First-principles data

crystal & symmetry & case & lab value & functional & remark & result \\
\hline
ScFeCo$_{2}$C & No. 123 & neutral missing cobalt atom (VCo), 30-atom supercell & - & r2SCAN+rVV10 & doubtful & N(E) within ~0.4 eV of E$_{F}$ 0.544 states/eV per atom; spin polarisation in the vicinity of the Fermi level -5.76 %; total spin magnetic moment of the cell 12.14 μ_B; maximum atom-resolved spin moment 1.794 μ_B \\
PdP$_{3}$ & No. 204 & selenium on the phosphorus site (SeP), 1/24 substitution & - & r2SCAN meta-GGA & - & energy of substitution 0.80 eV \\
K2Na2HgAs2 & R-3m & (0001) surface, 9.4 Å film & - & HSE06 hybrid DFT & - & average nearest-neighbour interatomic distance 2.916 angstrom; z$_{max}$ − z$_{min}$ of the slab's atomic positions 7.131 angstrom; minimum distance between any two atoms 2.488 angstrom \\
Ca$_{2}$CuO$_{2}$Cl$_{2}$ & No. 139 & - & band gap = 2.0 eV (single crystal, 77 K, scanning tunnelling spectroscopy) & HSEsol & - & calculated E$_{g}$ 0.00 eV \\
KLiCu2Br4 & I222 & - & - & DFT-LDA & - & average electron effective mass 0.48 m_0 \\
ErSeO$_{3}$Cl & No. 62 & (010) slab, thickness t = 3.5 Å & - & HSEsol & - & electron affinity 3.17 eV \\
Al7P5As2 & R3m & neutral Al interstitial, 56-atom cell, from the pure elements & - & HSE06 hybrid DFT & doubtful: it includes the strain energy of another functional's geometry & E$_{form}$ 4.36 eV \\
CaCo$_{2}$Sn$_{2}$ & No. 139 & (100) slab, thickness t = 4.2 Å & - & PBEsol+DMFT & - & maximum dynamically screened moment of a d shell in the paramagnetic state 0.866 μ_B; largest instantaneous d-shell magnetic moment 1.560 μ_B; quasiparticle mass renormalisation 2.510 \\
Bi2OSF2 & Pmc21 & - & - & r2SCAN meta-GGA & - & lowest ω$_{opt}$(Γ) (< 0 if imaginary) -57.29 1/cm \\
Hf$_{2}$VN$_{2}$ & No. 12 & - & - & GGA-PBEsol & - & N(E) within ~0.4 eV of E$_{F}$ 0.427 states/eV per atom; shear modulus (VRH average) 144.0 GPa; VRH Young's modulus 357.7 GPa; maximum zone-centre phonon frequency ω$_{max}$ of the modelled cell 663.8 1/cm; Poisson's ratio (Hill) 0.242; polycrystalline longitudinal sound velocity 5.989 km s⁻¹ \\
AgCr$_{4}$AlS$_{8}$ & No. 216 & - & - & DFT-LDA & not the ground state; doubtful: the moment doesn't fit the electron count, so bands are partly filled on this k-mesh & maximum atom-resolved spin moment 2.713 μ_B \\
chalcopyrite CuGaS$_{2}$ & No. 122 & aluminum on the copper site (AlCu), 1/10 substitution & undoped CuGaS2 (chalcopyrite, I-42d): band gap = 2.4 eV (direct) & HSE06 hybrid DFT & - & calculated largest energy gap near the Fermi level 1.806 eV; calculated highest occupied to lowest unoccupied eigenvalue gap 0.000 eV \\
ordered Ba$_{0.5}$Sr$_{0.5}$LaNiO$_{4}$ & No. 38 & - & - & r2SCAN meta-GGA & - & formation energy -2.63 eV atom⁻¹ \\
Mo4GaSe8 & I-4m2 & S substituting for Se (3-fold site), 1 in 16 & - & BEEF-vdW & doubtful: the cells may differ in a second way, such as a distortion that only some of them made, so their differences needn't come from the stated change & N(E) within ~0.4 eV of E$_{F}$ 0.405 states/eV per atom; spin polarisation in the vicinity of the Fermi level -8.80 %; total spin magnetic moment of the cell 1.97 μ_B; maximum atom-resolved spin moment 0.240 μ_B \\
Rh$_{2}$Si & No. 62 & (100) slab, thickness t = 10.7 Å & - & r2SCAN meta-GGA & - & average nearest-neighbour interatomic distance 2.418 angstrom; z$_{max}$ − z$_{min}$ of the slab's atomic positions 10.25 angstrom; minimum distance between any two atoms 2.378 angstrom \\
InGaWO$_{6}$ & No. 113 & neutral missing tungsten atom (VW), 36-atom cell, μ$_{i}$ = μ$_{i}$(pure element) & - & GGA-PBEsol & - & E$_{form}$ 17.92 eV \\
FeGe2 & I4/mcm & Na substituting for Ge, 1 in 16 & - & GGA-PBEsol & - & energy of substitution 1.22 eV \\
Sr$_{3}$Bi$_{2}$ & No. 164 & (11$\bar{2}$0) slab, thickness t = 5.6 Å & - & r2SCAN+SOC & doubtful: it includes the strain energy of another functional's geometry & specific surface energy 0.51 J m-2 \\
KCrS2 & P-3m1 & (10-10) surface, 12.4 Å film & - & r2SCAN+SOC & - & VBM depth below vacuum 4.13 eV \\
ordered In$_{0.2}$Al$_{0.8}$As$_{0.2}$Sb$_{0.8}$ & No. 160 & tin on the indium site (SnIn), 1/4 substitution & - & HSE06 hybrid DFT & - & energy of substitution 1.07 eV \\
CuGeO$_{3}$ & - & two-dimensional (2D) nanosheet & - & r2SCAN meta-GGA & - & electron affinity 5.66 eV \\
Ag$_{2}$Cu$_{5}$ & No. 166 & - & - & GGA-PBEsol & - & C33 238.5 GPa; C44 39.51 GPa; Poisson's ratio (Hill) 0.359; polycrystalline longitudinal sound velocity 4.631 km s⁻¹; aggregate shear-wave velocity V$_{S}$ 2.174 km s⁻¹; Debye temperature from elastic constants 309.5 K \\
NbPd$_{9}$Al$_{2}$ & No. 123 & neutral missing niobium atom (VNb), 48-atom cell, μ$_{i}$ = μ$_{i}$(pure element) & - & r2SCAN meta-GGA & doubtful: the cells may differ in a second way, such as a distortion that only some of them made, so their differences needn't come from the stated change & E$_{form}$ 2.58 eV \\
ZrFeNi$_{2}$Pd$_{2}$ & No. 44 & - & - & r2SCAN-L & - & magnetization M 0.58 Bohr magnetons per atom \\
TiNbSi$_{2}$As$_{2}$ & No. 99 & neutral missing arsenic atom (VAs) (next to 4 As, 4 Nb and 1 Ti), 24-atom supercell & - & TM & - & N(E) within ~0.4 eV of E$_{F}$ 0.411 states/eV per atom \\
GaAl$_{2}$N$_{3}$ & No. 12 & (100) slab, thickness t = 18.5 Å & - & GGA-PBEsol & - & electron affinity 2.97 eV \\
Mg$_{4}$YPt$_{2}$ & No. 136 & silver on the magnesium site (AgMg), 1/32 substitution & - & r2SCAN meta-GGA & - & energy of substitution 0.34 eV \\
Zr3Sn & Cmcm & (001) surface, 5.1 Å film & - & GGA-PBEsol & - & N(E) within ~0.2 eV of E$_{F}$ 1.166 states/eV per atom \\
TiCrCl$_{6}$ & - & two-dimensional (2D) nanosheet & - & HSEsol & - & electron affinity 4.48 eV \\
RbKCaH$_{4}$ & No. 107 & - & - & HSE12s & doubtful & harmonic mean of the directional hole effective masses 2.170 m_0 \\
MgZn$_{2}$Se$_{2}$Te & No. 44 & (100) slab, thickness t = 6.2 Å & - & GGA-PBEsol & - & specific surface energy 0.38 J m-2 \\
TaTcIrAl & F-43m & (110) surface, 6.5 Å film & - & HSE06 hybrid DFT & - & calculated E$_{g}$ 0.00 eV \\